According to DFT (r2SCAN), Mn7SnN2 in P4/mmm, no. 123 has a V/N of 13.1 A^3/atom.
At the DFT (r2SCAN) level, CoZn4 in I4/m, no. 87 shows a V/N of 13.0 A^3/atom.
At the hybrid DFT (HSE06) level, Sc2GeP in Cmcm shows a V/N of 18.9 A^3/atom.
According to r2SCAN+rVV10, Y5Sb4Te in Immm has a V/N of 29.4 A^3/atom.
At the DFT (r2SCAN) level, LaPt2B2C in I4/mmm shows a V/N of 13.5 A^3/atom.
According to hybrid DFT (HSE06), BaBi2O6 in P-31m, no. 162 has a V/N of 17.3 A^3/atom.
At the DFT (r2SCAN) level, Na2AgP in Cmcm, no. 63 shows a V/N of 21.5 A^3/atom.
At the DFT (LDA) level, MgTc in Pm-3m, no. 221 shows a V/N of 15.0 A^3/atom.
At the DFT (r2SCAN) level, CdSiAsP in I2_12_12_1, no. 24 shows a V/N of 22.6 A^3/atom.
According to DFT (r2SCAN), YScO3 in P63cm has a V/N of 13.4 A^3/atom.
At the rev-vdW-DF2 level, As2Te2Se in R-3m, no. 166 shows a V/N of 26.7 A^3/atom.
At the DFT (r2SCAN) level, Fe3Co3Ga2B in P-62m shows a V/N of 11.3 A^3/atom.
Experiment gives SrGa4O7 (C2/c) a volume of 14.11 Å³/atom (diffraction). According to r2SCAN+rVV10, SrGa4O7 in C2/c, no. 15 has a V/N of 14.1 A^3/atom.
According to DFT (r2SCAN), Ti5Al2Sn in Fmmm has a V/N of 17.5 A^3/atom.
When NaAgV2O4F4 (P2/c) is measured, the volume is 12.42 Å³/atom (100 K, diffraction). At the DFT (r2SCAN) level, NaAgV2O4F4 in P2/c, no. 13 shows a V/N of 12.3 A^3/atom.
According to DFT (r2SCAN), La2O2(O2) in C2/m, no. 12 has a V/N of 15.5 A^3/atom.